Calculated properties

With r²SCANh, we obtain for Na2Nb4O11 (P1) a volume of 12.1 Å³ per atom. In experiments on Na2Nb4O11 (C2/c), the volume is 12.01 Å³/atom (diffraction).
With r²SCAN+rVV10, we obtain for Cs2H2S3O11 (C2) a formation energy of -1.59 eV per atom.
Calculations on portlandite (calcium dihydroxide) (orbitals: Ca H O) with r²SCAN+rVV10 yield a calculated excess of a free layer's least direct gap over its band gap of 0.00 eV, a depth of a free layer's highest filled level below the vacuum's of 5.23 eV, a step in the vacuum level across a free layer of 0.00 eV, a calculated excess of a free layer's band gap over the crystal's of -0.46 eV and a net moment of a free layer of 0 μB per nm².
Calculations on Ca2SbF4 (P-3m1) (compare: mixture) with PBEsol yield a volume in PBEsol of 16.40 Å³ per atom and a formation energy in PBEsol of -3.340 eV per atom.
With DD-r²SCANH with spin-orbit coupling, we obtain for Rb2PbF6 (Cmcm) an excess of the least direct gap over the band gap by DD-r2SCANH of 0.00 eV.
With PBE, we obtain for GdCuZn (Imm2) a bulk modulus of 68 GPa.
With HSE06, we obtain for the sodium lithium aluminum fluoride Na2LiAlF6 (P21/c) a calculated least direct gap of 10.09 eV.
With QSGW, we obtain for Ba3O(CO4) (C2/c) a least direct gap by QSGW of 7.27 eV.